Computed values

[r2SCAN] orthorhombic Y2MgGe2(101) surface [Cmmm]: surface energy per unit area = 1.03 J/m²
[r2SCAN+rVV10] orthorhombic RbZnAuS2 [Cmme]: net magnetization = 0.00 μB/atom
[r2SCAN+rVV10] tetragonal Sr2Ag2NiO2Se2 [I4/mmm]: V/N = 17.8 Å³ per atom
[r2SCAN+U] triclinic Mn13Fe11O32 [P-1]: bulk modulus B_0 = 168 GPa
[r2SCAN] cubic WCr2(331) surface [Fd-3m], spin polarisation off: E_vac − E_F = 4.34 eV
[r2SCAN] orthorhombic perovskite PbZrO3(001) surface [Pbam], same orientation, cut at a different position: surface energy per unit area = 0.83 J/m²
[HSE06] orthorhombic Ca3Ga2O6 [Pmc21]: calculated E_g^dir = 4.23 eV
[r2SCAN] monoclinic Ca2Ta2O7 [P21]: mass density = 6.55 g/cc, signed distance to the hull of all other phases (positive above) = -8 meV per atom, atomization energy per atom = 6.94 eV per atom
[r2SCAN+rVV10] Ca8Y [I4/mmm]: V/N = 41.3 Å³ per atom
[evGW0 from r2SCAN] tetragonal KBa4Sb3O [I4/mcm]: smallest direct gap from eigenvalue self-consistent GW0 = 2.22 eV
[r2SCAN+rVV10] monoclinic SrLaO2(O2) [Cm] (remark: the magnetic order is undecided): max. atomic moment = 0.31 Bohr magnetons, volume magnetization μ_0M = 0.12 T, lowest energy among non-FM spin configurations, referenced to FM = 0.0 meV per magnetic atom
[HSE06] orthorhombic BaUO4 [Pbcm]: calculated E_g^dir = 4.04 eV
[r2SCAN] orthorhombic V20BeSi4C7(110) surface [Cmm2]: surface energy per unit area = 2.99 J/m²
[r2SCAN] Os [Fm-3m]: mass density = 22.45 g/cc, signed distance to the hull of all other phases (positive above) = 156 meV per atom, atomization energy per atom = 7.96 eV per atom, DOS at the Fermi level = 0.75 per eV per atom; vs experiment: Os (P63/mmc): cohesive energy = 8.12 eV per atom (heat of sublimation at 298 K); Os (hcp, P63/mmc): density = 22.48 g/cm³ (298 K)
[r2SCAN+U, at the ground state's structure] orthorhombic LaYO3: estimated energy separation from the Ce³⁺ 5d state to the conduction band minimum = 0.59 eV
[r2SCAN] tetragonal Ba3ZnON2 [P4/mmm]: ΔE_f = -1.22 eV per atom
[r2SCAN] tetragonal Zr3P(120) surface [P42/n]: surface energy per unit area = 1.87 J/m²
[r2SCAN, against HSE06's band edges] triclinic Sc4Hf3O12 [P-1], Ga interstitial (Ga(i)): donor depth below E_c = 1.28 eV, defect acceptor level above the valence band edge = 4.74 eV, distance of the deepest charge transition level from the closer band edge = 1.62 eV
[r2SCAN] orthorhombic MnFeAl4 [Cmmm], spin polarisation off: calculated band gap = 0.00 eV
[HSE06] trigonal Zn32Ta15NbO72 [P3]: calculated band gap including spin-orbit coupling = 4.73 eV
[r2SCAN+rVV10] orthorhombic Ac3AlS6 [Cmc21]: V/N = 28.2 Å³ per atom
[r2SCAN] tetragonal CrNbO4 [I41md]: bulk modulus B_0 = 225 GPa; vs experiment: CrNbO4 (alloy, P42/mnm): bulk modulus = 180 GPa
[r2SCAN+rVV10] tetragonal RbGaTe2 [I4/mcm]: mass density = 5.08 g/cc, signed distance to the hull of all other phases (positive above) = -56 meV per atom, atomization energy per atom = 3.06 eV per atom
[r2SCAN+D4] Y3N2 [R-3m]: exfoliation energy = 139.6 meV/Å², exfoliation energy E_exf (dispersion term omitted) = 129.01 meV/Å²